Computed values

Q: What does PBE give for NaSb3O9 in P6/mmm (+1% biaxial strain in the (0001) plane)?
A: The volume is 15.2 Å³/atom.

Q: What does CHGNet 0.3.0 (machine-learned potential) give for ordered Mg0.5Zn0.5O in P3m1, no. 156 (+1% biaxial strain parallel to (0001))?
A: The volume is 12.4 Å³/atom.

Q: What does r2SCAN give for AuAg2Cu2In7 in P2, no. 3 (-3% biaxial strain parallel to (001))?
A: The volume is 20.1 Å³/atom.

Task: estimate the LDA result for Mo4As3P in C2 (-1% biaxial strain in the (100) plane).
Answer: volume 15.0 Å³/atom

Q: What does PBEsol give for Ge2BiSb3Te8 in Pm, no. 6?
A: The volume is 29.4 Å³/atom.

Q: What does MACE-MPA-0 (machine-learned potential) give for TiPtSi in Pnma, no. 62 (+2.4% biaxial strain parallel to (100))?
A: The volume is 15.4 Å³/atom.

Q: What does PET-MAD-S 1.6+D3(BJ) (machine-learned potential) give for 4H-SiC (starting from the P63mc structure)?
A: The volume is 10.2 Å³/atom.
As measured, SiC (R3m) has a volume of 10.34 Å³/atom (diffraction).

Task: estimate the SevenNet-0 (machine-learned potential) result for Ta2O5 in Cm, no. 8 (under uniaxial strain of -0.8% in the [001] direction).
Answer: volume 13.2 Å³/atom
Experimentally, unstrained Ta2O5 (Pmmm) has a volume of 12.73 Å³/atom (diffraction).

Task: estimate the PET-OMat-S (machine-learned potential) result for Fe13Ni3 in P4/mmm, no. 123.
Answer: volume 11.5 Å³/atom

Task: estimate the PBE result for PtAg2NiSi4 in Pm, no. 6.
Answer: volume 16.8 Å³/atom

Q: What does PBEsol give for GeGa2Te4 in I-4m2, no. 119?
A: The volume is 26.9 Å³/atom.

Task: estimate the PBEsol result for Ga2TeS in R-3m.
Answer: volume 20.8 Å³/atom

Q: What does PBE+U give for RbZnCoF6 in Imma, no. 74?
A: The volume is 15.8 Å³/atom.

Q: What does PBE give for ordered Pb3Cd0.5Zn0.5Se4 in P2/m, no. 10 (+3% biaxial strain parallel to (001))?
A: The volume is 29.2 Å³/atom.

Task: estimate the r2SCAN result for SrCu2O2 in I41/amd, no. 141.
Answer: volume 14.7 Å³/atom

Task: estimate the PBE+U result for FeNiTi2O6 in R3, no. 146.
Answer: volume 10.6 Å³/atom

Q: What does PBE give for Ti4Co5Pt in P4/mmm, no. 123 (+1% biaxial strain parallel to (001))?
A: The volume is 13.2 Å³/atom.

Q: What does PBEsol give for W4NS in I-4m2, no. 119?
A: The volume is 13.6 Å³/atom.

Task: estimate the LDA result for Zr3GeSn2 in Cm, no. 8.
Answer: volume 20.8 Å³/atom

Task: estimate the PBE+U result for ordered PbS0.5Te0.5 in P4/mmm, no. 123.
Answer: volume 31.5 Å³/atom

Task: estimate the PBE result for Hf2S in P63/mmc, no. 194 (pressure: 8 GPa).
Answer: volume 18.4 Å³/atom

Task: estimate the AM05 result for beta-tin Si in I41/amd, no. 141.
Answer: volume 15.0 Å³/atom
Experimentally, Si (Fd-3m) has a volume of 20.02 Å³/atom (diffraction).

Q: What does r2SCAN+D3(BJ)-ATM give for InGa2P3 in P63mc, no. 186?
A: The volume is 21.8 Å³/atom.

Q: What does rigid-ion Morse (force field) give for ScAlO3 in R3m, no. 160 (under uniaxial strain of +1% in the [11-20] direction)?
A: The volume is 10.3 Å³/atom.
Experiment gives unstrained ScAlO3 (Pnma) a volume of 9.30 Å³/atom (293 K, diffraction).